Simulation summary

NaCl-type strontium oxide by DFT (r2SCAN) → magnetic moment per atom 0.00 μB/atom
(111) intermetallic Th3Ga4 surface in P-4m2, no. 115 by DFT-PBE → γ_surf 1.13 J/m²
HfO2: monoclinic HfO2 with 4 O added, structure 783c5f by DFT (r2SCAN) → ΔE vs. initial structure -0.83 eV
NbRe in Pm-3m, (221) surface by DFT-PBE → γ_surf 3.21 J/m²
cadmium chloride in I41/amd, no. 141 by r²SCAN+D4, averaged at 300 K → direction-averaged hole mass 3.09 m_0
HgIn in R-3m by DFT-PBE → average volume per atom 27.4 Å³/atom; vs experiment: volume 24.12 Å³/atom (diffraction)
Ga2In2As3Sb at −2% strain by VASP (mBJ) → bimolecular recombination coefficient B 0.278 10⁻¹⁰ cm³/s, log₁₀ C_n (direct Auger) -27.50 cm⁶/s, min(E_X, E_L) − E_Γ 0.421 eV
H8La8NaS6 in R3m, no. 160 by DFT (r2SCAN) → computed VBM–CBM gap 0.00 eV
half-Heusler PtSbSc by DFT (r2SCAN) → average volume per atom 21.4 Å³/atom
Ti2Ni2SnSb (titanium nickel tin antimonide) in R3m, no. 160, (0001)-oriented surface, nonmagnetic calculation by r²SCAN+rVV10 → γ_surf 1.66 J/m²
AgTa3O8 (silver tantalum oxide) in C2/c, no. 15 by hybrid DFT (HSE06) → computed direct band gap 3.88 eV
LaRh6P4 (lanthanum rhodium phosphide) in P-6, no. 174 by DFT (r2SCAN) → enthalpy of formation -0.94 eV atom⁻¹
LiScO2 in I41/amd by DFT (r2SCAN) → average volume per atom 10.1 Å³/atom
Ti4As5 (titanium arsenide) in P-3m1, no. 164 by DFT (r2SCAN) → enthalpy of formation -0.89 eV atom⁻¹
YIr3B2 in C2/m by DFT (r2SCAN) → average volume per atom 14.0 Å³/atom; vs experiment: volume 13.18 Å³/atom (diffraction)
ordered K0.5Na0.5ScO2 in R-3m, no. 166 by evGW0 → computed VBM–CBM gap 6.97 eV
intermetallic Sc2Ni2In in P4/mbm, no. 127 by DFT-PBE → enthalpy of formation -0.53 eV atom⁻¹
LaIr2B2 in Fddd, (010) surface by DFT-PBE → electron work function 4.01 eV
Ba5NiPd3Cu in Cmc21 by DFT (r2SCAN) → average volume per atom 30.6 Å³/atom
sudburyite (PdSb) in P63/mmc by DFT (r2SCAN) → mass density 9.19 g/cm3, energy relative to competing phases -33 meV per atom, cohesive energy (E_coh) 3.75 eV atom⁻¹, total DOS at the Fermi energy 0.41 per eV per atom; vs experiment: density 9.41 g/cm³ (sudburyite, X-ray density)
intermetallic La2ThAl4 in Immm, no. 71 by DFT (r2SCAN) → mass density 5.42 g/cm3, energy relative to competing phases 37 meV per atom, cohesive energy (E_coh) 4.47 eV atom⁻¹, total DOS at the Fermi energy 0.67 per eV per atom
ordered RbI0.25Cl0.75 in Im-3m, no. 229 by r²SCAN+rVV10 → magnetic moment per atom 0.00 μB/atom
Al13Ga23N36 containing magnesium as an impurity by HSE06 configuration-coordinate curves (equal parabolas), with PBE+U band edges corrected to HSE06 → nonradiative hole capture barrier 0.00314 eV
2H-cadmium iodide by r²SCAN+rVV10 → enthalpy of formation -0.71 eV atom⁻¹; vs experiment: formation enthalpy -203 kJ/mol (CdI2 type)